Computed values

Calculations on PrPd2In [Fm-3m] with GGA-PBEsol yield a volume of 20 Å³/atom.
Calculations on CrNbF$_{6}$ [#123] (ISPIN = 1) with GGA-PBEsol yield a volume of 15 Å³/atom. In experiments on CrNbF6 (I4/mmm), the volume is 16.22 Å³/atom (293 K, diffraction).